Within r²SCANh, Ca23ZrW7PoO48 (P-1, triclinic) is found to have an E_f of -2.99 eV per atom.
Within r²SCAN+rVV10, Sr4ScAlO6Cl2 (Pmma, orthorhombic) is found to have an E_f of -3.32 eV per atom.
Within r2SCAN, TlLaO3 (P63cm, hexagonal) is found to have an E_f of -2.28 eV per atom.
Cs3SbS4 (Pnma, orthorhombic) was studied in r²SCAN+rVV10, where its E_f equals -1.13 eV per atom.
SmCo2P2 (P4/nmm) was studied in r2SCAN, where its E_f equals -0.98 eV per atom.
Within r²SCAN+rVV10, LiMg3Be12HPo8Te8 (P1, triclinic) (treated as non-magnetic) is found to have an E_f of -0.35 eV per atom.
GeNb6O16 (Cc, monoclinic) was studied in r2SCAN, where its E_f equals -2.75 eV per atom.
Within r2SCAN, Hf4Sb2N3 (P-3m1, trigonal) is found to have an E_f of -1.32 eV per atom.
Within r²SCAN+rVV10, Cd2ZnGaSbTe3 (Pmn21, orthorhombic) is found to have an E_f of -0.42 eV per atom.
Within r²SCAN+rVV10, YGaTe (P-3m1, trigonal) is found to have an E_f of -1.01 eV per atom.
Y16PtSi11 (P-4, tetragonal) was studied in r2SCAN, where its E_f equals -0.83 eV per atom.
Within r2SCAN, LuAlO3 (R3c) is found to have an E_f of -3.56 eV per atom.
Within r2SCAN, ScTiNiSi2 (Pmmn, orthorhombic) is found to have an E_f of -0.78 eV per atom.
Within HSEsol, ordered ZnTe0.8S0.2 (Imm2, orthorhombic) is found to have an E_f of -0.63 eV per atom.
Within r²SCAN+rVV10, Be3SiPS2Cl3 (C222, orthorhombic) is found to have an E_f of -1.17 eV per atom.
Within r2SCAN, BaLaTi4As4O2 (P4/mmm, tetragonal) is found to have an E_f of -1.81 eV per atom.
Within r2SCAN, MnFe4CoSb4 (I-4, tetragonal) is found to have an E_f of 0.10 eV per atom.
TaV4W17SnAs (I4mm, tetragonal) was studied in r2SCAN, where its E_f equals -0.06 eV per atom.
Within r²SCAN+D4, PtTe (P-3m1, trigonal) is found to have an E_f of -0.19 eV per atom.
Within r²SCAN+U, Sr7Cu16CdO24 (P2/m) is found to have an E_f of -1.50 eV per atom.
Within r²SCAN+rVV10, TeO2 (I41/a, tetragonal) is found to have an E_f of -0.99 eV per atom. In the lab, TeO2 (P43212) shows a formation enthalpy of -322.7 kJ/mol (298.15 K).
La2PtC (Cmcm) was studied in r2SCAN, where its E_f equals -0.61 eV per atom.
Within r2SCAN, ordered Rb1.75Li0.25Pb2O3 (P1, triclinic) is found to have an E_f of -1.38 eV per atom.
Within r2SCAN, Ti4TaN5 (I4/m, tetragonal) is found to have an E_f of -1.78 eV per atom.
TiNb7N12 (Pmm2, orthorhombic) was studied in r2SCAN, where its E_f equals -1.13 eV per atom.
Within PBEsol, Dy2O3 (R-3m) is found to have an E_f of -3.59 eV per atom. In the lab, Dy2O3 (Ia-3) shows a formation enthalpy of -1863.1 kJ/mol (298 K).
CaScSb (P4/nmm) was studied in r²SCAN+rVV10, where its E_f equals -0.97 eV per atom.
Within r²SCAN+U, AgPd7O12 (P2/m) is found to have an E_f of -0.55 eV per atom.
CuZn7Al7GeP8S8 (R3m, rhombohedral) was studied in r²SCANh, where its E_f equals -0.83 eV per atom.
Within r2SCAN, KNb12C8Se8 (P3m1, trigonal) is found to have an E_f of -0.83 eV per atom.
GaB4As5 (C2) was studied in r²SCAN+rVV10, where its E_f equals -0.09 eV per atom.
PbI2 (Ibam, orthorhombic) was studied in HSE06+D3, where its E_f equals -0.53 eV per atom. Experimentally, PbI2 (P-3m1) has a formation enthalpy of -41.9 kcal/mol (298 K).